{"formula": "ZnCdO2", "sg": "#156", "case": "(0001) plane strained biaxially by -1.5%", "xc": "PET-OMAD-S (machine-learned potential)", "ΔE vs. the undeformed cell [meV per atom]": 2.876, "mean biaxial stress (tension positive) [GPa]": -2.162}
{"formula": "NbTaLi2P2I2", "sg": "#187", "xc": "GGA-PBEsol", "V/N [Å³/atom]": 19.6}
{"formula": "MnS", "sg": "P63/mmc", "case": "-3.6% uniaxial strain along [0001], other dimensions held", "xc": "GGA-PBE", "remark": "doubtful", "density of states within about 0.2 eV of the Fermi energy [states/eV per atom]": 0.118}
{"formula": "TiZrSr2O6", "sg": "#87", "xc": "GGA-PBE", "V/N [Å³/atom]": 13.3}
{"formula": "Zn5SSe2Te2", "sg": "R3m", "case": "+2.4% uniaxial strain along [11-20], other dimensions held", "xc": "GGA-PBE", "remark": "doubtful: the differences between the cells may be largely numerical noise or rounding", "effective mass of electrons [mₑ]": 0.08}
{"formula": "Ti3CaBa2O9", "sg": "#164", "xc": "GGA-PBEsol", "V/N [Å³/atom]": 12.1}
{"formula": "B20-type manganese monogermanide", "xc": "GGA-PBEsol", "remark": "doubtful", "density of states within about 0.2 eV of the Fermi energy [states/eV per atom]": 0.658}
{"formula": "PtCoW2", "sg": "#25", "case": "P = 2 GPa", "xc": "optB86b-vdW", "V/N [Å³/atom]": 14.2}
{"formula": "SnSi3O8", "sg": "#12", "case": "P = 9 GPa", "xc": "GGA-PBEsol", "longest center-to-vertex distance in the Sn coordination polyhedron [Å]": 2.010, "ΔV/V [%]": -3.165}
{"formula": "GaK2BO4", "sg": "#216", "case": "P = 7.5 GPa", "xc": "GGA-PBEsol", "computed min. direct gap [eV]": 3.732}
{"formula": "In2SeS", "case": "free-standing 2D crystal", "xc": "PBE+D3(BJ)", "computed E_gap [eV]": 1.93}
{"formula": "GaBSb2", "sg": "#115", "xc": "PET-OMAD-S (machine-learned potential)", "V/N [Å³/atom]": 22.7}
{"formula": "WNbCN", "sg": "#25", "xc": "r²SCAN", "lowest zone-center optical phonon frequency (negative if imaginary) [cm-1]": 204.1}
{"formula": "Pb4IBr7", "sg": "#8", "xc": "PET-OMAD-S (machine-learned potential)", "G_H [GPa]": 5.69, "aggregate Young's modulus Y (VRH) [GPa]": 15.31, "isotropic Poisson ratio (VRH)": 0.344, "longitudinal wave velocity of the polycrystalline aggregate [km s⁻¹]": 2.058, "transverse wave speed c_T in a polycrystalline solid [km s⁻¹]": 1.002, "Debye temperature (elastic) [K]": 100.6}
{"formula": "Mo3Zr3Si2", "sg": "#155", "case": "(0001) plane strained biaxially by -2%", "xc": "PET-OMAD-S (machine-learned potential)", "V/N [Å³/atom]": 16.2}
{"formula": "MoSeTe", "sg": "#187", "xc": "PBE+D3(BJ)", "V/N [Å³/atom]": 21.7}
{"formula": "hexagonal gadolinia", "case": "(0001) plane strained biaxially by +0.5%", "observed": "unstrained Gd2O3 (Ia-3): volume 15.70 Å³/atom (diffraction)", "xc": "GGA-PBEsol", "V/N [Å³/atom]": 13.9}
{"formula": "tin(IV) sulfide", "case": "free-standing 2D crystal", "xc": "rev-vdW-DF2", "electron affinity [eV]": 5.45}
{"formula": "HfC", "sg": "Fm-3m", "case": "on the lattice of TiC", "observed": "unstrained HfC (NaCl type, Fm-3m): Debye temperature 461 K (298 K, diffraction, X-ray Debye-Waller factors); unstrained HfC (rock salt, Fm-3m): Poisson's ratio 0.17", "xc": "GGA-PBEsol", "isotropic Poisson ratio (VRH)": 0.277, "longitudinal wave velocity of the polycrystalline aggregate [km s⁻¹]": 7.714, "transverse wave speed c_T in a polycrystalline solid [km s⁻¹]": 4.286, "Debye temperature (elastic) [K]": 661.3}
{"formula": "Al2GaInO6", "sg": "#146", "xc": "SevenNet-0 (machine-learned potential)", "V/N [Å³/atom]": 10.1}
{"formula": "CuScOTe", "sg": "#25", "xc": "SevenNet-l3i5 (machine-learned potential)", "V/N [Å³/atom]": 19.2}
{"formula": "WSiAs", "sg": "P4/nmm", "case": "on the lattice of NbSiAs", "xc": "PET-OMAD-S (machine-learned potential)", "remark": "without LO-TO splitting", "ω_max(Γ) [cm-1]": 446}
{"formula": "AlGaAsSb", "sg": "#160", "case": "under +3% shear between [1-100] and [11-20]", "xc": "HSE06@PBE", "computed min. direct gap [eV]": 0.910}
{"formula": "Co8AlTa2Ti", "sg": "#156", "xc": "rev-vdW-DF2", "computed E_gap [eV]": 0.00}